Simulation summary

Within GGA-PBE, FeCoB2 (Pmn21, No. 31) is found to have a D(E) averaged from about 0.4 eV below to about 0.4 eV above E_F of 0.672 states/eV per atom, a spin polarization near the Fermi level of -48.45 % and a max. atomic spin moment m_s of 1.256 μB.
Within r²SCAN, a sheet of SnSe2 (two layers, parallel, Se over Se) is found to have a computed minimum direct band gap of 1.385 eV.
Within PBEsol+D3(BJ), a sheet of GaSe is found to have an ionization energy of 5.91 eV.
A sheet of PtSSe (two layers, parallel, S over Pt) was studied in PBE+D3(BJ) (remark: doubtful), where its E_vac − E_CBM equals 4.14 eV.
CdHgZn2Te4 (P3m1, No. 156) (1 + 1 superlattice) was studied in GGA-PBEsol (remark: doubtful: the gap is so narrow that the bands may be inverted), where its CBM effective mass equals 0.04 m₀.
Within r²SCAN, orthorhombic CaCl2 (Pnnm, No. 58) is found to have an a-axis length of 6.236 Å, a unit-cell parameter b of 6.495 Å, a unit-cell edge length c of 4.157 Å, a theoretical density of 2.189 g/cm^3, an average distance from each atom to its closest neighbor of 2.745 Å and a mean interatomic distance between chlorine and its 3 nearest neighbouring atoms of 2.746 Å. Measurements on CaCl2 (Pnnm) find a = 6.261, b = 6.429, c = 4.167 Å (298 K, X-ray powder diffraction, on the paper's own axes) and a density of 2.15 g/cm³ (hydrophilite).
Within SevenNet-0 (machine-learned potential), MnCoAs2P2 (P2, No. 3) (2 + 2 superlattice) (remark: doubtful: it relaxed to a cell whose proportions differ from the given one's by over 8%) is found to have a K_0 of 136 GPa.
Within r²SCAN, TiHfCN (P4/mmm) is found to have an a-axis length of 3.175 Å, a unit-cell edge length c of 4.393 Å, a theoretical density of 9.461 g/cm^3, an average distance from each atom to its closest neighbor of 2.197 Å and a mean interatomic distance between titanium and its 6 nearest neighbouring atoms of 2.229 Å.